Simulation summary

compound, space group, case, method, remark, result, lab value
Pd3Ca2Si, R-3m, -, PET-OMat-S (machine-learned potential), -, min. optical phonon freq. at Γ (imag. as negative) 81.89 1/cm, -
Au5Mn, Cmmm, -, r2SCAN+rVV10, -, ΔEf -0.2 eV atom⁻¹, -
InGeTe3, R-3, -, PET-OMAD-S+D3(BJ) (machine-learned potential), -, C44 13.86 GPa; isotropic Poisson ratio (VRH) 0.307, -
chalcopyrite silver thiogallate, -, -, DD-r2SCANH, -, computed smallest valence-to-conduction band gap at the same k-point 2.587 eV, band gap 2.7 eV
K2ScSbTe4, P2/m, -, SevenNet-0+D3(BJ) (machine-learned potential), -, volume 33 Å^3/atom, -
TaFePbSrO6, F-43m, -, PBEsol, not the ground state; without LO-TO splitting, highest optical phonon frequency at Γ 817 1/cm, -
SnAuSb, F-43m, -, PBEsol, -, electronic DOS in a window of about ±0.2 eV centered on the Fermi energy 0.359 states/eV per atom; mean Fermi speed 6.619 10⁵ m/s; G_Hill 14.95 GPa; Young's modulus (Voigt–Reuss–Hill average) 42.19 GPa; C11 116.7 GPa; C12 59.65 GPa, -
Zn3CaS2Se2, Amm2, -, r²SCAN, -, min. optical phonon freq. at Γ (imag. as negative) -54.17 1/cm; average ε∞ 5.732; directionally averaged long-wavelength refractive index 2.394, -
CdHOBr, P63mc, "(0001) biaxial strain, ε = +4.5%", HSE06, -, computed VBM–CBM gap 2.9 eV, -
Ba4Cu3Au, P-6m2, -, HSE06, -, ΔEf -0.2 eV atom⁻¹, -
alpha-PbO2-type SnO2, Pbcn, -, DD-RSH-CAM, -, computed VBM–CBM gap 4.5 eV, "SnO2 (Pbcn): band gap 3.74 eV (film, optical transmission)"
NbMoPd, P4/nmm, +2% biaxial strain in the (001) plane, PBEsol, -, volume 16 Å^3/atom, -